ω-Zr in #191 was studied in LDA, where its cell volume per atom equals 21.6 Å^3/atom. When Zr (Im-3m) is measured, the volume is 23.72 Å³/atom (diffraction).
Nb2CSb MAX phase was studied in mBEEF, where its cell volume per atom equals 15.5 Å^3/atom.
Hf2Ti3Pt in R-3m was studied in r2SCAN, where its cell volume per atom equals 18.2 Å^3/atom.
Within LDA, RbTaSI4 in #5 is found to have a cell volume per atom of 33.9 Å^3/atom.
Within PBEsol, Ni2CuAg5 in #10 is found to have a cell volume per atom of 14.5 Å^3/atom.
Within SevenNet-l3i5 (machine-learned potential), Cs2SrPb2Se4 in C2/m (-1% biaxial strain in the (001) plane) is found to have a cell volume per atom of 38.4 Å^3/atom.
TiAu4Al3 in #123 was studied in HSE06, where its cell volume per atom equals 16.3 Å^3/atom.
NbHfAl in #74 was studied in r²SCAN+SOC, where its cell volume per atom equals 18.9 Å^3/atom.
Within BEEF-vdW, ScAs3Se2Te4 in R3m is found to have a cell volume per atom of 28.3 Å^3/atom.
Within vdW-DF2, rock-salt CsF is found to have a cell volume per atom of 28.2 Å^3/atom. When it is measured, the volume is 27.11 Å³/atom (diffraction).
Sc2Se in P63mc was studied in r2SCAN, where its cell volume per atom equals 22.7 Å^3/atom.
anti-CdI2-type Ti2O was studied in revTPSS, where its cell volume per atom equals 12.1 Å^3/atom.
Ga3BP3Sb in #38 was studied in AM05, where its cell volume per atom equals 19.5 Å^3/atom.
Ag5H4F in #166 was studied in PBEsol, where its cell volume per atom equals 10.7 Å^3/atom.
Within HSE12, Ir2In2B in Immm is found to have a cell volume per atom of 15.7 Å^3/atom.
Within revTPSS, La3As2S in #164 is found to have a cell volume per atom of 27.9 Å^3/atom.